Computed values

compound & space group & case & method & remark & result & expt. \\
\hline
Co6Pd & P-3m1 & -0.75% biaxial strain in the (0001) plane & DFT (PBEsol) & doubtful & density of states within about 0.4 eV of the Fermi level 0.954 states/eV per atom; spin polarisation near the Fermi level -50.99 % & - \\
molybdenum(VI) oxide & - & two-dimensional (2D) nanosheet, +1.5% biaxial strain in its plane & DFT (PBEsol) & - & ionization potential 8.6 eV & - \\
SrPbHf2O6 & P4/mmm & - & DFT (PBEsol) & doubtful & mean electron mass 0.46 electron masses & - \\
Pd7Ga3 & C2/m & -3% biaxial strain in the (001) plane & DFT (r2SCAN) & doubtful: the average over energy may be far from the value at the Fermi level itself, and can even change the other way & density of states within about 0.2 eV of the Fermi level 0.257 states/eV per atom & - \\
MnFeCo6 & P4/mmm & - & DFT (r2SCAN) & - & net moment 1.9 μB per atom & - \\
rutile hafnia & - & - & DFT (r2SCAN) & - & volume 12 Å³ per atom & HfO2 (P21/c): volume = 11.53 Å³/atom (diffraction) \\
half-Heusler ZrCoBi & - & - & DFT (r2SCAN) & - & mean electron mass 1.55 electron masses & - \\
CuIn2Al3O8 & Cm & -0.8% biaxial strain in the (001) plane & DFT (LDA) & - & density of states within about 0.4 eV of the Fermi level 0.112 states/eV per atom; largest spin moment on one atom 0.048 μB & - \\
Cd5ZnSSe5 & Cm & +2.4% uniaxial strain along [010] & DFT (r2SCAN) & - & lattice constant a 22.12 Å; lattice constant b 4.346 Å; lattice constant c 7.286 Å; density 5.324 g/cm³; mean distance to the nearest neighbour 2.557 Å; shortest distance from Zn to its first shell of neighbours 2.455 Å & - \\
TaNbAs2 & Pm & - & PET-OMAD-S (machine-learned potential) & - & lowest optical phonon at the zone centre (negative if imaginary) 21.48 cm⁻¹ & - \\
Ca2TiSnO6 & P4/mmm & - & DFT (PBEsol) & doubtful & mean electron mass 1.74 electron masses & - \\
V2WMoTe8 & P-6m2 & - & DFT (r2SCAN) & doubtful: it includes the strain energy of another functional's geometry & energy of formation -0.3 eV per atom & - \\
SnGeSb4Te8 & - & two-dimensional (2D) nanosheet, -1% uniaxial strain along a shortest lattice vector & DFT (PBE) & - & ionization potential 4.7 eV & - \\
graphite (carbon) & P6_3/mmc & - & MS2 & - & theoretical band gap 0.0 eV & band gap = 0.0 eV (graphite, 0 K) \\
tin disulfide & I-42d & - & DFT (LDA) & - & theoretical band gap 1.4 eV & SnS2 (P-3m1): band gap = 2.28 eV (single crystal, 300 K, indirect, XPS and IPES) \\
Sr2TiSnO6 & P4/mmm & at 4 GPa & rigid-ion Morse (force field) & - & volume 12 Å³ per atom & - \\
W2MoO9 & Cmmm & +0.8% uniaxial strain along [001] & PET-MAD-S 1.6 (machine-learned potential) & - & volume 15 Å³ per atom & - \\
CoNi2Si6 & Immm & -1% uniaxial strain along [100] & GFN1-xTB (tight binding) & - & energy relative to the unstrained cell 0.375 meV/atom; uniaxial stress, positive in tension -0.717 GPa & - \\
SiSn & P63mc & - & MACE-MPA-0 (machine-learned potential) & - & volume 27 Å³ per atom & - \\
MgPdF4 & Cmmm & - & MACE-MPA-0 (machine-learned potential) & - & lowest optical phonon at the zone centre (negative if imaginary) 64.02 cm⁻¹ & - \\
BaAlS2F & P4/mmm & - & DFT (LDA) & - & bulk modulus 85 GPa & - \\
Pt5InP & P4/mmm & +1% biaxial strain in the (110) plane, other dimensions held & DFT (PBE) & - & theoretical band gap 0.0 eV & - \\
Al2GaN3 & P3m1 & - & DFT (r2SCAN) & - & volume 11 Å³ per atom & - \\
Ag2TaNbO6 & R3 & - & MACE-MPA-0 (machine-learned potential) & - & volume 13 Å³ per atom & - \\
Mn2Co4GaSn & R-3m & - & DFT (r2SCAN) & doubtful: it includes the strain energy of another functional's geometry & energy of formation -0.2 eV per atom & - \\
MoReSe3S & - & sheet, +2.4% uniaxial strain along a shortest lattice vector & MS2 & - & work function 4.3 eV & - \\
Fe3Co2 & Fmmm & - & PET-OMat-S (machine-learned potential) & - & volume 11 Å³ per atom & - \\
W7Mo & C2/m & +1.2% biaxial strain in the (001) plane & AM05 & - & density of states within about 0.2 eV of the Fermi level 0.487 states/eV per atom & - \\
RuNiGeSi & Pm & - & MACE-MPA-0 (machine-learned potential) & without LO-TO splitting & top optical phonon 351 cm⁻¹ & - \\
B1 lithium fluoride & - & +1.6% uniaxial strain along [001], other dimensions held & GW (G0W0@LDA) & - & theoretical smallest direct gap 13.88 eV & unstrained LiF (Fm-3m): band gap = 14.0 eV (approximate value) \\
VMnNiGe & F-43m & at 16 GPa & MACE-MPA-0 (machine-learned potential) & - & volume 11 Å³ per atom & - \\
hafnium oxysulfide & P2_13 & - & r²SCAN+rVV10 & - & mean electron mass 0.91 electron masses & - \\